DFT results

According to DFT (r2SCAN), the (110) surface of MoMn2Ga [Fm-3m] (6.2 Å film) (remark: doubtful) has a net magnetization of 1.54 μB per atom.

According to rMS-RPBEl, CoSi [Pnma] has a net magnetization of 0.21 μB per atom.

At the hybrid DFT (HSE06) level, a (100) slab of Co2PtNi3Al6 [P2/m] (t_film = 6.1 Å) shows a net magnetization of 0.23 μB per atom.

According to r²SCAN+D3(BJ), a sheet of Ti2VSe6 [C2/m] (2 monolayers) has a net magnetization of 0.15 μB per atom.

According to HSEsol, a (010) slab of CoCu7 [P2_1/m] (t_film = 5.0 Å) (remark: doubtful: the result may owe much to the strain of another method's geometry) has a net magnetization of 0.26 μB per atom.

At the DFT (r2SCAN) level, a (11-20) slab of IrRhCoCu [P3m1] (t_film = 4.0 Å) shows a net magnetization of 0.93 μB per atom.

According to HSEsol, EuFe2P2 [I4/mmm] has a net magnetization of 1.37 μB per atom. In experiments on EuFe2P2 (I4/mmm), the net moment is 1.34 μB/atom (roughly, at 2 K, by magnetisation, on a polycrystal).

According to r²SCAN+rVV10, the (100) surface of BaLaNiRuO6 [I-4] (5.5 Å film) (remark: doubtful: the run may have ended in a false, metastable or unconverged electronic or spin state) has a net magnetization of 0.30 μB per atom.

According to DFT (r2SCAN), a (110) slab of Fe2AlSi [P4/mmm] (t_film = 7.9 Å) has a net magnetization of 0.53 μB per atom.

According to DFT (PBEsol), a (101) slab of TiCo8 [I4/mmm] (t_film = 9.5 Å) (remark: doubtful) has a net magnetization of 1.22 μB per atom.

According to N12, a (110) slab of VNbO4 [C2/m] (t_film = 3.7 Å) has a net magnetization of 0.33 μB per atom.

At the DFT (PBEsol) level, a (100) slab of Co3Si [Pmmn] (t_film = 4.0 Å) shows a net magnetization of 0.97 μB per atom.

According to DFT (PBEsol), the (100) surface of GdCu2Si2 [I4/mmm] (4.0 Å film) has a net magnetization of 1.41 μB per atom.

At the DFT-LDA level, a (110) slab of UNi2Sn [Fm-3m] (t_film = 9.0 Å) shows a net magnetization of 0.34 μB per atom.

At the DFT (r2SCAN) level, a (100) slab of Co2Pd2Ni3 [Imm2] (t_film = 6.4 Å) shows a net magnetization of 1.05 μB per atom.

At the DFT-LDA level, a (100) slab of Li2TlMnBr6 [P-1] (t_film = 20.8 Å) shows a net magnetization of 0.40 μB per atom.

According to DFT-LDA, a (111) film of MoO2 (about 8 Å thick) (remark: doubtful) has a net magnetization of 0.21 μB per atom.

According to DFT (r2SCAN), a (101) slab of MnCo3Al2 [P4/mmm] (t_film = 10.7 Å) (remark: doubtful: the cell isn't fully relaxed) has a net magnetization of 1.00 μB per atom.

At the r²SCAN+rVV10 level, Fe13Ir3 [P4/mmm] shows a net magnetization of 2.41 μB per atom.

At the vdW-DF-C09 level, Fe8Ir [I4/mmm] shows a net magnetization of 2.26 μB per atom.

According to DFT (PBEsol), CrRh4 [I4/m] has a net magnetization of 0.26 μB per atom.

According to DFT (PBEsol), the (11-20) surface of V2CGe [R3m] (7.4 Å film) has a net magnetization of 0.14 μB per atom.

According to PBEsol+SOC, UCuPO [P4/nmm] (remark: doubtful) has a net magnetization of 0.36 μB per atom.

According to r²SCAN+SOC, a (010) slab of CrPdAs [Pnma] (t_film = 3.8 Å) has a net magnetization of 1.25 μB per atom.